DFT results

dolomite CaMgC$_2$O$_6$ [No. 148], uniaxial [11$\bar{2}$0] strain of +1.6%
functional: PET-OMAD-S (machine-learned potential)
volume per atom: 10.7 A^3/atom
experimental value: unstrained CaMgC2O6 (R-3): volume = 10.65 Å³/atom (diffraction)

C$_{16}$H$_8$Br$_2$As$_2$O$_2$ [No. 14]
functional: MACE-MPA-0+D3(BJ) (machine-learned potential)
remark: doubtful: the cells may differ in a second way, such as a distortion that only some of them made, so their differences needn't come from the stated change
G$_H$: 5.83 GPa
aggregate Young's modulus Y (VRH): 15.69 GPa

O12 Sb6 W1 [No. 148]
functional: PBEsol
calculated smallest direct gap: 2.326 eV

Ruddlesden-Popper Ba$_2$SnO$_4$, uniaxial ε_[110] = +2%, ε$_⊥$ = 0
functional: PBEsol
remark: doubtful: two programs disagree under PBEsol
hole effective mass (harmonic mean over directions): 1.833 m₀

Ni4 Rh1 Ta1 [No. 216], ε$_{biax}$ = -2% in the (111) plane
functional: PET-OMat-S (machine-learned potential)
elastic strain energy: 13.57 meV/atom
average in-plane stress (tensile positive): -9.216 GPa

Ge2 N4 Si1 [No. 122], uniaxial [001] strain of +1%
functional: r²SCAN
median optical transition energy: 9.329 eV
elastic strain energy: 0.647 meV/atom
uniaxial tensile stress (negative in compression): 2.075 GPa

Cr4 V3 [No. 148]
functional: AM05
density of states N(E) averaged over approximately E$_F$ ± 0.4 eV: 0.882 states/eV per atom

Cu2 O2 Sr1 [No. 141], ε$_{biax}$ = -1.5% in the (100) plane
functional: rigid-ion Morse (force field)
elastic strain energy: 3.830 meV/atom
average in-plane stress (tensile positive): -3.110 GPa